At the MACE-MPA-0 (machine-learned potential) level, AgAu3Ga4O8 in #166 shows a lowest optical phonon at the zone centre (negative if imaginary) of 60.05 cm⁻¹.
According to SevenNet-l3i5 (machine-learned potential), HfZrRuNi in #99 has a bulk modulus of 171 GPa.
According to rMS-RPBEl, Rh4CuZnGa2 in P4/mmm has a density of states within about 0.2 eV of the Fermi level of 0.581 states/eV per atom.
At the B3LYP level, Pb2Li2STeF2 in #99 shows a calculated band gap of 2.04 eV.
At the GFN1-xTB (tight binding) level, GaP in R-3m (+3% shear strain between [11-20] and [1-100]) shows an energy relative to the unstrained cell of 1.988 meV/atom and a shear stress of 0.922 GPa.
According to r2SCAN, Pt5TiGe3 in Amm2 has an energy of formation of -0.48 eV/atom.
At the r2SCAN level, La3YLu2O9 in P3m1 (-1% biaxial strain in the (10-10) plane) shows an energy relative to the unstrained cell of 0.931 meV/atom and a mean in-plane stress, positive in tension of -0.875 GPa.
According to r²SCAN+rVV10, CdBe7S5Se3 in #156 has a mean electron mass of 0.53 m_e.
At the HISS level, Ba2PtCu in #160 (under biaxial strain of -2.25% in the (0001) plane) shows a density of states within about 0.2 eV of the Fermi level of 0.779 states/eV per atom, a mean Fermi velocity of 3.758 10⁵ m/s, an energy relative to the unstrained cell of 9.634 meV/atom and a mean in-plane stress, positive in tension of -1.810 GPa.
As measured, Sb (R-3m) has a volume of 29.96 Å³/atom (4 K, diffraction). According to HSE06+D3(BJ), antimony (Sb) in #12 has a volume of 28.7 Å³/atom.
According to r2SCAN, HfSn2SiO8 in #59 (remark: doubtful: a label or description may not fit the structure that was computed) has an energy relative to the Immm order of -20.17 meV/atom.
At the SOGGA level, Sc2Al3BN6 in #146 (under biaxial strain of +1% in the (0001) plane) shows a volume of 10.6 Å³/atom.
According to HSE06, AgAlSe2O8 in #12 (at 6 gigapascals) has a calculated smallest direct gap of 3.838 eV.
At the r²SCAN-L level, orthorhombic potassium niobate (remark: doubtful: a reported test of magnetic order or of stability may not show what is said of it) shows a mean electron mass of 0.54 m_e.
At the revTPSS level, Nb2Co3Cu in #166 (under biaxial strain of +2% in the (10-10) plane) shows a density of states within about 0.2 eV of the Fermi level of 1.441 states/eV per atom.
At the WC level, CaF2-type nickel disilicide (under biaxial strain of -0.75% in the (001) plane) (remark: without LO-TO splitting) shows a top optical phonon of 342 cm-1.
According to r²SCAN+rVV10, Ru4Zn3Sn in #139 has a volume of 14.0 Å³/atom.
According to PBEsol, AgAuNiSn in P3m1 has a lowest optical phonon at the zone centre (negative if imaginary) of 49.27 cm⁻¹.
At the LDA (VWN) level, W2Mo2CrN5 in #156 (under uniaxial strain of +1.5% in the [0001] direction) shows a density of states within about 0.2 eV of the Fermi level of 0.657 states/eV per atom.
According to LDA, FePt3Zn2 in P4/mmm has a net moment of 0.58 μB/atom.
Measurements on NbP (I41md) find a = 3.332 Å and a density of 6.5 g/cm³ (tetragonal, 298 K). According to r2SCAN, niobium phosphide (NbP) in #109 has a lattice constant a of 3.337 Å, a lattice constant c of 11.45 Å, a density of 6.454 g/cm³ and a mean distance to the nearest neighbour of 2.538 Å.
According to PBEsol, CdZnS2 in P3m1 (+2% biaxial strain in the (0001) plane) has a mean electron mass of 0.14 m_e.
According to rVV10, C20H16Br2 in #2 (under biaxial strain of -0.8% in the (001) plane) has an energy relative to the unstrained cell of 0.094 meV/atom and a mean in-plane stress, positive in tension of -0.196 GPa.
At the PBEsol level, Co2Pt2Fe in #44 shows a calculated band gap of 0.00 eV.